Computed values

NbIrSi [Pnma] was studied in PBEsol, where its lattice constant a equals 6.391 Å, its lattice constant b equals 3.781 Å, its lattice constant c equals 7.265 Å, its density equals 11.85 g/cm³, its mean distance to the nearest neighbour equals 2.485 Å and its shortest distance between two atoms equals 2.395 Å. Experimentally, it has a = 6.413, b = 3.795, c = 7.277 Å (diffraction, on the paper's own axes).
Within GFN1-xTB (tight binding), orthorhombic NbWMo<sub>2</sub>S<sub>8</sub> [Pmm2, No. 25] is found to have a density of states within about 0.4 eV of the Fermi level of 0.319 states/eV per atom, a shear modulus (Hill average) of 24.89 GPa, a Young's modulus (Hill average) of 64.81 GPa, a highest zone-centre vibration of the computed cell of 426.1 cm⁻¹ and an energy of mixing from WMoS4 and NbMoS4 in the Pmma structure of 1.306 meV/atom.
A slab cut parallel to the (0001) plane of Li<sub>5</sub>In<sub>4</sub> (~9 Å thick ({111} of the parent cubic lattice), outermost Li replaced by Cd) was studied in PBEsol (remark: doubtful), where its work function equals 4.11 eV.
Within LDA, a (10-10)-oriented hexagonal diamond elemental silicon surface (H-capped slab of thickness 13.3 Å) is found to have an ionization energy of 4.47 eV.
Within PBEsol, a (11-20)-oriented trigonal Al<sub>2</sub>AsBi surface [P3m1, No. 156] (8.5 Å thick) is found to have a mean distance to the nearest neighbour of 2.516 Å, a distance between the film's outermost nuclei of 7.550 Å and a shortest distance between two atoms of 2.429 Å.
Within PBE, monoclinic Ti<sub>2</sub>GeO<sub>6</sub> [C2, No. 5] is found to have a volume of 18.0 Å³/atom.
half-Heusler DyNiSb was studied in r²SCAN, where its net magnetic moment equals 1.66 μB/atom.
orthorhombic TaNbAsP [Imm2, No. 44] was studied in PBEsol (remark: without LO-TO splitting), where its highest zone-center phonon frequency equals 383 cm-1.
Within PBEsol, a (11-20)-oriented rhombohedral iron palladium surface [R-3m, No. 166] (5.4 Å thick) is found to have a calculated band gap of 0.00 eV.
Within PBE+D3, monoclinic Mg<sub>2</sub>SiGeO<sub>6</sub> [Cm, No. 8] (remark: doubtful: it includes the strain energy of another functional's geometry) is found to have an energy of mixing from MgGeO3 and MgSiO3 in the C2/m structure of 8.391 meV/atom.
monoclinic MgZnSi<sub>2</sub>O<sub>6</sub> [Cm, No. 8] was studied in rigid-ion Morse (force field), where its volume equals 10.0 Å³/atom.
orthorhombic In<sub>5</sub>P<sub>2</sub>As<sub>2</sub>Sb [Imm2, No. 44] was studied in PBE (remark: doubtful), where its elastic Debye temperature equals 241.1 K.
Within PBE, rhombohedral lutetium orthoaluminate [R3c, No. 161] is found to have a lattice constant a of 5.267 Å, a lattice constant c of 12.98 Å, a density of 7.985 g/cm³, a mean distance to the nearest neighbour of 1.957 Å and a mean distance from Al to its 6 nearest neighbours of 1.922 Å. Measurements on LuAlO3 (perovskite, Pnma) find a density of 8.34 g/cm³ (single crystal).
Within r²SCAN, a slab cut parallel to the (001) plane of Cu<sub>3</sub>Al<sub>2</sub> (thickness ≈ 10 Å, indexed as {103} in the underlying tetragonal cell) is found to have a work function of 4.46 eV.
Within PBE0@PBE, a (1 0 0)-oriented orthorhombic ordered Ga<sub>0.8</sub>Al<sub>0.2</sub>P surface [Imm2, No. 44] (7.8 Å thick) is found to have an ionization energy of 6.24 eV.
Within r²SCAN, a (11-20)-oriented L11 NiCu surface (6.2 Å thick) is found to have a density of states within about 0.2 eV of the Fermi level of 0.815 states/eV per atom, a spin polarisation near the Fermi level of -70.02 % and a largest spin moment on one atom of 0.806 μB.
Within PBEsol, substitutional fluorine on the oxygen site (4-fold site) in rhombohedral Sc<sub>3</sub>PO<sub>7</sub> [R3m, No. 160] (F doping level: 7.14%) is found to have a lattice constant a of 8.347 Å, a lattice constant c of 7.263 Å, a mean distance from the doped site to its nearest neighbour of 1.713 Å and a change in volume per atom of 2.256 %.
Within PBE, orthorhombic Co<sub>4</sub>HfZrGe<sub>4</sub> [Cmmm, No. 65] is found to have a volume of 14.7 Å³/atom.
Within PET-OMat-S (machine-learned potential), monoclinic ordered Sc<sub>0.5</sub>In<sub>0.5</sub>N [C2/m, No. 12] is found to have a volume of 12.3 Å³/atom.
Substitutional sulfur on the nitrogen site (site 1 of 3) in monoclinic In<sub>3</sub>GaN<sub>3</sub>As [Cm, No. 8] ((11-20) biaxial strain ε<sub>∥</sub> = +1% (ordered-cell indexing), 8.33% S) was studied in PBEsol, where its calculated gap between filled and empty levels equals 0.000 eV.
Within PET-OMAD-S+D3(BJ) (machine-learned potential), monoclinic ordered GaTe<sub>0.25</sub>Se<sub>0.75</sub> [P2/m, No. 10] (remark: without LO-TO splitting) is found to have a highest zone-center phonon frequency of 301 cm-1.
Within r²SCAN, tetragonal niobium(III) nitride [I4<sub>1</sub>md, No. 109] is found to have a bulk modulus of 331 GPa. In experiments on NbN (hexagonal epsilon-NbN, P63/mmc), the bulk modulus is 360 GPa (powder, synchrotron XRD in diamond-anvil cell).
Within HSE06@PBE, orthorhombic hafnium(IV) oxide [Pca2<sub>1</sub>, No. 29] is found to have a calculated smallest direct gap of 6.572 eV. As measured, HfO2 (monoclinic, P21/c) has a smallest direct gap of 5.61 eV (powder, 300 K, diffuse reflectance).
Ge substituting for Sn in rock-salt SnSe [Fm-3m] (1 in 16) was studied in PBE (remark: doubtful: the k-points may have missed a band edge, or a crossing of bands), where its calculated gap between filled and empty levels equals 0.049 eV.
Within MACE-MPA-0 (machine-learned potential), rhombohedral sodium metatantalate [R3c, No. 161] is found to have a volume of 12.3 Å³/atom. In experiments on NaTaO3 (Pnma), the volume is 11.74 Å³/atom (diffraction).
Within PBEsol, InAlCO [P3m1] is found to have a density of states within about 0.2 eV of the Fermi level of 0.142 states/eV per atom.
Within PBEsol, a (1 0 1)-oriented tetragonal indium metal surface [I4/mmm, No. 139] (13.5 Å thick) is found to have a mean distance to the nearest neighbour of 3.262 Å and a distance between the film's outermost nuclei of 10.71 Å.
Within r²SCAN, Sc substituting for V in a sheet of VF4 (1 in 4) (remark: doubtful) is found to have a calculated widest gap near the Fermi level of 0.844 eV.
Within PBEsol, a slab cut parallel to the (110) plane of indium mononitride (≈11 Å thick, In → Sc substitution at the outermost In sites) is found to have a mean distance to the nearest neighbour of 2.085 Å, a height between the outermost atoms of 8.541 Å and a distance from a replaced site to the nearest atom of the rest of the film of 2.006 Å.
cubic ZnMn<sub>2</sub>S<sub>4</sub> [Fd-3m, No. 227] was studied in PBEsol, where its density of states within about 0.4 eV of the Fermi level equals 0.603 states/eV per atom, its spin polarisation near the Fermi level equals -69.05 % and its largest spin moment on one atom equals 2.030 μB.
Hg4SeTe2S [Pm] was studied in PBEsol, where its mean distance from Te to its 4 nearest neighbours equals 2.805 Å and its mean distance from S to its 4 nearest neighbours equals 2.584 Å.
Nb substituting for Zr (next to 3 Ge and 4 Si) in Zr2SiGe [P21/m] (25% Nb) was studied in PBEsol, where its density of states within about 0.4 eV of the Fermi level equals 0.398 states/eV per atom.